Simulation summary

compound; space group; observed; theory; B0 [GPa]
rhombohedral ordered Hf0.5Ti0.5C; R-3m, rhombohedral; -; GGA-PBEsol; 254
tetragonal yttrium tetraboride; P4/mbm, tetragonal; bulk modulus 185 GPa (powder, high-pressure X-ray diffraction); r²SCAN+rVV10; 185
rhombohedral Zr3O2; R-3c, rhombohedral; -; r²SCAN+rVV10; 193
monoclinic ZrTa2Se6; C2/m, monoclinic; -; r²SCAN+D4; 36
orthorhombic HoFe6Ge6; Cmcm, orthorhombic; -; r²SCAN; 130
Y2Os; Pnma; -; r²SCAN; 86
Cu2Ge3O8; C2/m; -; r²SCAN; 164
Y5In2O; Pnma; -; r²SCAN; 62
rhombohedral Na3GdI3Br3; R3, rhombohedral; -; r²SCAN+rVV10; 17
orthorhombic K2NaInP2; Ibam, orthorhombic; -; r²SCAN; 26
GeSi2O6; C2/c; -; r²SCAN; 25
FeCd11As24; C222; -; r²SCAN+rVV10; 49